Computed values

Formula; Space group; System; lab value; Functional; Remark; Result
YSiB; P-6m2; -; -; r²SCAN; -; enthalpy of formation -0.72 eV atom⁻¹
PdFeBi2O6; P1; -; -; r2SCAN+U+rVV10; -; enthalpy of formation -1.27 eV atom⁻¹
ZnCuO2; C2/m; -; -; r2SCAN+U; -; magnetic moment 0.00 μB/atom
MnCoB; Pnma; (100) surface; -; r²SCAN; -; surface energy per unit area 2.72 J/m²
(0001) Pd3Ni2 surface; P-3m1; -; -; r²SCAN; -; surface energy per unit area 1.22 J/m²
VAuCuO5; C2/m; -; -; r2SCAN+U; -; "largest atomic magnetic moment 0.67 Bohr magnetons; magnetization 0.00 T; ferromagnetic stabilization energy relative to the lowest competing magnetic order -4.8 meV per magnetic atom"
Tc2CaBaO6; R3; -; -; r²SCAN; -; "largest atomic magnetic moment 1.49 Bohr magnetons; magnetization 0.00 T; ferromagnetic stabilization energy relative to the lowest competing magnetic order -334 meV per magnetic atom"
Pt2CrO7; P21; -; -; r2SCAN+rVV10; -; "ρ_calc 6.95 g/cm³; energy above the lowest-energy combination of other phases 121 meV atom⁻¹; crystal binding energy relative to isolated atoms 4.56 eV atom⁻¹"
(010) CoRe2ScB3 surface; Cmcm; -; -; r²SCAN; -; surface energy per unit area 2.71 J/m²
ZrBe2Y2O7; C2/c; -; -; r²SCAN; -; "ρ_calc 4.92 g/cm³; energy above the lowest-energy combination of other phases 185 meV atom⁻¹; crystal binding energy relative to isolated atoms 6.83 eV atom⁻¹"
Li5SbSe; I4_1md; -; -; r²SCAN; -; incompressibility 32 GPa
ZrO2; P3; -; ZrO2 (monoclinic, P21/c): density 5.65 g/cm³, cohesive energy 7.562 eV per atom (0 K); r²SCAN; -; "ρ_calc 6.47 g/cm³; energy above the lowest-energy combination of other phases 175 meV atom⁻¹; crystal binding energy relative to isolated atoms 7.36 eV atom⁻¹"
MnCoZn2O4; Pm; -; -; r2SCAN+U, with HSE06's ε∞; -; "maximum longitudinal piezoelectric voltage coefficient 134.1 mV m/N; largest squared coupling factor of the longitudinal thickness mode 8.2 %; k²_max (thickness-shear mode) 17.2 %; maximum piezoelectric energy-harvesting FOM (e31,f)²/(ε_0ε_r) 19.6 GPa"
Ti4As3; I-43d; -; -; r²SCAN; -; "ρ_calc 6.15 g/cm³; energy above the lowest-energy combination of other phases 39 meV atom⁻¹; crystal binding energy relative to isolated atoms 4.90 eV atom⁻¹; electronic density of states at the Fermi level N(EF) 0.84 per eV per atom"
V4Nb2O9; P1; -; -; r²SCAN; -; "shear elastic modulus 86 GPa; E 222 GPa"
MnFe4SiB2; I4/mcm; -; MnFe4SiB2 (alloy, tetragonal Cr5B3 type, I4/mcm): saturation moment per atom 1.065 μB (5 K, SQUID magnetometry); r²SCAN; -; magnetic moment 1.38 μB/atom
SnGe5Si; P-1; -; -; r²SCAN; -; "ρ_calc 5.06 g/cm³; energy above the lowest-energy combination of other phases 31 meV atom⁻¹; crystal binding energy relative to isolated atoms 3.87 eV atom⁻¹"
Ga8Fe4Sc; I4/mmm; -; -; r²SCAN; -; volume 14.4 Å^3/atom
(110) Mn4VNb surface; F-43m; -; -; r²SCAN; -; surface energy per unit area 2.12 J/m²
SnCoO4; Pnma; -; -; r2SCAN+U+rVV10; the magnetic order is undecided; magnetic moment 0.17 μB/atom
Co3MoN4; Pmn21; -; -; r²SCAN; -; incompressibility 137 GPa
CdGa2O2; Cmc21; -; -; r²SCAN; -; enthalpy of formation -1.23 eV atom⁻¹
HfP2Se7; P1; -; -; r2SCAN+rVV10; -; magnetic moment 0.00 μB/atom
AgSbTeO6; Imma; -; -; r2SCANh; -; magnetic moment 0.00 μB/atom